Calculated properties

In experiments on BP (F-43m), the formation enthalpy is -115.5 kJ/mol (298 K, fluorine combustion calorimetry).
Q: What does MS2 give for wurtzite BP?
A: The enthalpy of formation is -0.52 eV/atom.

Task: estimate the DFT (LDA) result for rhombohedral Ni₃PtAu₄ (space group #166) (remark: doubtful: it includes the strain energy of another functional's geometry).
Answer: enthalpy of formation 0.21 eV/atom